Simulation summary

[r2SCAN] beta-WB, -2.4% [010] uniaxial strain: volume = 10.3 Å³/atom; vs experiment: unstrained WB (I41/amd): volume = 10.27 Å³/atom (diffraction)